Simulation summary

- rhombohedral perovskite cesium germanium trichloride: vdW-DF-cx cell parameter a 7.561 Å, unit-cell edge length c 9.322 Å
- Cr3B4 (space group #71): GGA-PBE cell parameter a 2.938 Å, unit-cell edge length c 13.015 Å; vs expt.: a = 2.952, b = 2.986, c = 13.02 Å (diffraction, on the paper's own axes)
- CsDyCdSe3 (space group Cmcm): vdW-DF3-opt2 cell parameter a 4.234 Å, unit cell dimension b 15.769 Å, unit-cell edge length c 11.020 Å; vs expt.: a = 4.242, b = 15.827, c = 11.083 Å (153 K, diffraction, on the paper's own axes)
- BaMnO3 (space group P63mc): GGA-PBE cell parameter a 5.753 Å, unit-cell edge length c 4.825 Å; vs expt.: a = 5.672 Å (α, BaNiO3 type, X-ray diffraction)
- Rb5Li6B11O22 (space group #5): RPBE cell parameter a 12.047 Å, unit cell dimension b 7.251 Å, unit-cell edge length c 14.379 Å, unit cell parameter beta 108.37 deg
- β-HfB2O5: r²SCAN+rVV10 cell parameter a 4.372 Å, unit cell dimension b 6.895 Å, unit-cell edge length c 8.950 Å, unit cell parameter beta 90.80 deg; vs expt.: a = 4.385, b = 6.906, c = 8.976 Å (X-ray diffraction, on the paper's own axes)
- hauerite (MnS2) (space group Pa-3): AM05 cell parameter a 5.427 Å; vs expt.: a = 6.101 Å (pyrite, 301 K, X-ray diffraction)
- Ba4Au3Ge20 (space group Pm-3n): HSE cell parameter a 10.849 Å; vs expt.: a = 10.799 Å (diffraction)
- beta-Ge3N4 (space group P63/m): r²SCAN+rVV10 cell parameter a 8.028 Å, unit-cell edge length c 3.076 Å; vs expt.: a = 8.028, c = 3.077 Å (β)
- hP12-tungsten diboride (space group #194): r²SCAN+D4 cell parameter a 3.002 Å, unit-cell edge length c 13.935 Å; vs expt.: a = 2.981 Å (powder, 300 K, X-ray diffraction)
- Cu3Au-type PtCu3: rVV10 cell parameter a 3.756 Å; vs expt.: a = 3.717 Å (cubic)
- La2ZrS5 (space group #62): rVV10 cell parameter a 11.652 Å, unit cell dimension b 8.277 Å, unit-cell edge length c 7.493 Å; vs expt.: a = 11.478, b = 8.201, c = 7.38 Å (100 K, diffraction, on the paper's own axes)
- LaAl (space group Cmcm): HSE cell parameter a 9.458 Å, unit cell dimension b 7.744 Å, unit-cell edge length c 5.799 Å
- BaEu2ZnO5 (space group #62): B3LYP cell parameter a 12.640 Å, unit cell dimension b 5.833 Å, unit-cell edge length c 7.288 Å; vs expt.: a = 7.179, b = 12.536, c = 5.791 Å (orthorhombic green phase (BaY2CuO5 type), (Pbnm setting, x-ray powder Rietveld refinement, on the paper's own axes)
- tetragonal CsPb2Br5 (space group #140): GGA-PBEsol cell parameter a 8.377 Å, unit-cell edge length c 15.257 Å; vs expt.: a = 8.493, c = 15.179 Å (layered tetragonal, single crystal, 300 K, single-crystal XRD)
- orpiment (arsenic(III) sulfide): GGA-PBE (remark: it relaxed far from the starting structure) cell parameter a 4.652 Å, unit cell dimension b 11.129 Å, unit-cell edge length c 12.223 Å, unit cell parameter beta 112.09 deg; vs expt.: a = 4.22, b = 9.57, c = 11.46 Å (monoclinic layered orpiment, powder XRD, on the paper's own axes)